Computed values

Experiment gives CuCrO2 (R-3m) a = 2.975, c = 17.102 Å (mcconnellite). According to r2SCAN+D4, delafossite CuCrO2 has a lattice parameter along the a axis of 2.945 Å and a length of lattice vector c of 17.109 Å.
Experimentally, La2MgTiO6 (P21/c) has a = 5.564 Å (powder XRD, on the paper's own axes). At the AM05 level, double perovskite La2MgTiO6 shows a lattice parameter along the a axis of 5.528 Å, a b lattice parameter of 5.587 Å, a length of lattice vector c of 9.579 Å and a β of 125.13 °.
When Ba2TbNbO6 (I4/m) is measured, a = 5.984, c = 8.482 Å (diffraction). At the BLYP level, Ba2TbNbO6 (#87) shows a lattice parameter along the a axis of 6.077 Å and a length of lattice vector c of 8.661 Å.
In experiments on FeSb2O4 (P42/mbc), a = 8.612, c = 5.917 Å. At the LAK level, FeSb2O4 (#135) shows a lattice parameter along the a axis of 8.789 Å and a length of lattice vector c of 5.976 Å.
Measurements on Nb3Sn (Pm-3n) find a = 5.289 Å (beta-W type, polycrystal, X-ray diffraction). According to PBE, A15 Nb3Sn (#223) has a lattice parameter along the a axis of 5.319 Å.
When ZrC (Fm-3m) is measured, a = 4.7 Å. At the r2SCAN level, rocksalt ZrC (#225) shows a lattice parameter along the a axis of 4.710 Å.
As measured, YCu2 (Imma) has a = 4.308, b = 6.891, c = 7.303 Å (diffraction, on the paper's own axes). According to PBE, YCu2 (#74) has a lattice parameter along the a axis of 4.282 Å, a b lattice parameter of 6.875 Å and a length of lattice vector c of 7.369 Å.
Experiment gives Ni2Mo3O8 (P63mc) a = 5.757, c = 9.88 Å (300 K, powder diffraction). At the vdW-DF2 level, Ni2Mo3O8 (#186) shows a lattice parameter along the a axis of 5.894 Å and a length of lattice vector c of 10.152 Å.
Experiment gives BeAl2O4 (Pnma) a = 9.396, b = 5.471, c = 4.424 Å (298 K, diffraction, on the paper's own axes). At the r2SCAN+D3 level, olivine-type BeAl2O4 shows a lattice parameter along the a axis of 9.372 Å, a b lattice parameter of 5.456 Å and a length of lattice vector c of 4.410 Å.
When BaRuO3 (R-3m) is measured, a = 5.747, c = 21.602 Å (9R). At the vdW-DF-cx level, 9R-BaRuO3 shows a lattice parameter along the a axis of 5.701 Å and a length of lattice vector c of 21.555 Å.
At the HSE06+D3 level, MgGa2S4 (#15) shows a lattice parameter along the a axis of 12.550 Å, a b lattice parameter of 22.360 Å, a length of lattice vector c of 6.341 Å and a β of 108.76 °.
When Cu3SbSe3 (Pnma) is measured, a = 7.981, b = 10.604, c = 6.834 Å (powder, X-ray diffraction, on the paper's own axes). At the BEEF-vdW level, Cu3SbSe3 (Pnma) shows a lattice parameter along the a axis of 8.096 Å, a b lattice parameter of 10.633 Å and a length of lattice vector c of 7.207 Å.
Experiment gives Ni2TiAl (Fm-3m) a = 5.872 Å (Cu2MnAl type). According to vdW-DF2, Heusler Ni2TiAl has a lattice parameter along the a axis of 5.997 Å.
When Nb5Ge3 (I4/mcm) is measured, a = 10.14, c = 5.15 Å (W5Si3 type). According to B3LYP, Nb5Ge3 (I4/mcm) has a lattice parameter along the a axis of 10.261 Å and a length of lattice vector c of 5.189 Å.
Measurements on CsCeCdSe3 (Cmcm) find a = 4.388, b = 15.758, c = 11.424 Å (153 K, diffraction, on the paper's own axes). According to PBE0, CsCeCdSe3 (#63) has a lattice parameter along the a axis of 4.430 Å, a b lattice parameter of 16.162 Å and a length of lattice vector c of 11.534 Å.
Experiment gives Re2O7 (P212121) a = 5.448, b = 12.508, c = 15.196 Å (diffraction, on the paper's own axes). At the optB88-vdW level, Re2O7 (#19) shows a lattice parameter along the a axis of 5.472 Å, a b lattice parameter of 12.531 Å and a length of lattice vector c of 15.232 Å.
Measurements on InSe (R3m) find a = 4, c = 24.946 Å (γ-3R, single crystal). At the PBE level, γ-InSe (R3m) shows a lattice parameter along the a axis of 4.088 Å and a length of lattice vector c of 28.018 Å.
As measured, AuCl3 (P21/c) has a = 6.57, b = 11.04, c = 6.44 Å (X-ray cell quoted from Acta Cryst. 11, on the paper's own axes). According to AM05, AuCl3 (#14) (remark: it relaxed far from the starting structure) has a lattice parameter along the a axis of 10.450 Å, a b lattice parameter of 11.768 Å, a length of lattice vector c of 10.033 Å and a β of 116.03 °.
In the lab, PdIn (Pm-3m) shows a = 3.249 Å (B2). At the r2SCAN+D3 level, PdIn (#221) shows a lattice parameter along the a axis of 3.248 Å.
As measured, Ba2GaSe4 (P21/c) has a = 13.239, b = 6.431, c = 20.643 Å (single crystal, single-crystal X-ray diffraction, on the paper's own axes). At the optB86b-vdW level, Ba2GaSe4 (#14) shows a lattice parameter along the a axis of 13.232 Å, a b lattice parameter of 6.438 Å, a length of lattice vector c of 20.570 Å and a β of 104.46 °.
In experiments on TaC (Fm-3m), a = 4.455 Å (rock-salt (B1), most probable value of several determinations). According to r2SCAN0, rocksalt TaC (#225) has a lattice parameter along the a axis of 4.443 Å.
As measured, WCl6 (R-3) has a = 6.088, c = 16.68 Å (α). According to PBE, WCl6 (R-3) has a lattice parameter along the a axis of 6.887 Å and a length of lattice vector c of 18.127 Å.
Experiment gives Tl2Cd2(SO4)3 (P213) a = 10.374 Å (diffraction). At the SCAN level, Tl2Cd2(SO4)3 (P213) shows a lattice parameter along the a axis of 10.368 Å.
Experimentally, PdH (Fm-3m) has a = 4.1 Å (NaCl type, approximate value). At the LAK level, PdH (#225) shows a lattice parameter along the a axis of 4.188 Å.